First-principles data

## MoWO6 [Pm, monoclinic]
HSE06@PBE results
computed band gap: 3.05 eV

## wurtzite zinc monoselenide
HSE06+D3(BJ) results
computed band gap: 2.58 eV
expt.: band gap 2.8 eV (wurtzite)

## Ga2InAlO6 [R3, rhombohedral]
GW (G₀W₀@PBE) results
computed band gap: 4.45 eV

## K2Sn2CTe [P3m1]
optB86b-vdW results
computed band gap: 0.00 eV

## SnNiNb4 [P4/mcc, tetragonal]
LAK results
computed band gap: 0.00 eV

## Al2InScN4 [Pm, monoclinic]
PBE results
computed band gap: 2.11 eV

## CdSnSSe [R3m, rhombohedral], two-dimensional crystal, 2-layer
HSE06@PBE results
computed band gap: 1.28 eV

## ε-indium(II) selenide [P-6m2, hexagonal]
PBE0@PBE results
computed band gap: 1.56 eV
expt.: band gap 1.31 eV (4 K, near-band-edge photoluminescence peak)